WC gives a neutral K interstitial in K2TaNbO6 (space group P4/mmm) (30-atom cell, from the pure elements) (remark: doubtful: it includes the strain energy of another functional's geometry) an E_f of 4.33 eV.

WC predicts that defect stannite HgIn2Te4 has a bulk modulus B_0 of 33 GPa. Measurements on it find a bulk modulus of 29.9 GPa (defect stannite, single crystal, ultrasonic pulse superposition).

PBE+D3 gives InGaAl2P3As (space group Pm) (remark: doubtful: it includes the strain energy of another functional's geometry) an E_f of -0.44 eV/atom.

DFT (LDA) predicts that a Ga substitutional on Si (Ga_{Si}) (next to 1 Si and 3 Sn) in Si2GeSn (space group P3m1) (1 in 18) (remark: doubtful) has a net spin magnetization integrated over the cell of 0.431 μB and a largest single-site spin moment (m_max) of 0.025 μB.

DFT-PBEsol gives NaFeAs (sodium iron arsenide) (space group P4/nmm) a lattice parameter along the a axis of 3.870 Å, a length of lattice vector c of 6.871 Å, a density of 4.964 g/cm3, a mean nearest-neighbor separation of 2.529 Å and a minimum nearest-neighbour distance of 2.317 Å. In the lab, it shows a = 3.949, c = 7.04 Å (tetragonal, powder, diffraction).

DFT-HSE06 predicts that a free-standing 2D crystal of LiBiCl4 (space group C2/m) (1 layer) has an electron affinity (EA) of 4.33 eV.

DFT-PBE predicts that SnSi (100) (space group I-4m2) (8.0 Å film) has an E_surf of 0.58 J/m^2.

PET-OMat-S+D3(BJ) (machine-learned potential) predicts that a neutral Ga-on-In antisite (site 1 of 3) in In3Ga3PAs5 (space group P3m1) (36-atom cell, from the pure elements) has an E_f of -0.37 eV.